HSE06@PBE predicts that a 2D sheet of hexagonal WS2 [P63/mmc, hexagonal] (2 layers) has an E_vac − E_VBM of 5.5 eV. Experiment gives WS2 (R3m) an ionisation energy of 5.74 eV (film, 1 layer).
r2SCAN gives trigonal GaAl2As3 [P3m1, trigonal] a computed largest eigenvalue gap in the neighborhood of the Fermi level of 1.554 eV and a computed energy of the lowest unoccupied state relative to the highest occupied state of 1.554 eV.
PBE predicts that neutral V_W (site 3 of 3) in tetragonal W3MoO12 [P4, tetragonal] (32-atom cell, from the pure elements) has a formation enthalpy of 16.8 eV.
PBEsol predicts that rhombohedral CdCoTe2(11-20) surface [R3m, rhombohedral] (6.4 Å film) (remark: not the ground state) has a film thickness (nucleus to nucleus) of 4.748 Å.
HSE06@PBE predicts that trigonal Mg3SSe2(11-20) surface [P3m1, trigonal] (8.3 Å film) has an E_vac − E_VBM of 6.9 eV.
PBE gives orthorhombic NbW [Cmmm, orthorhombic] an average volume per atom of 17 Å³/atom.
PBE gives monoclinic GaAlAsSb(010) surface [Cm, monoclinic] (4.2 Å film) an EA of 3.7 eV.
PBEsol predicts that hexagonal CsCdBr3 [P63/mmc, hexagonal] has an a of 7.619 Å, a unit-cell edge length c of 6.705 Å, a ρ of 4.779 g/cm3, an average nearest-neighbour interatomic distance of 2.977 Å and a Cd–neighbour distance averaged over the 6 closest atoms of 2.769 Å. In experiments on it, a = 7.681, c = 6.726 Å and the density is 4.77 g/cm³ (hexagonal).